First-principles data

wolframite indium tantalate (P2/c) | PBEsol | volume 12 Å³ per atom [measured: volume 11.98 Å³/atom (diffraction)]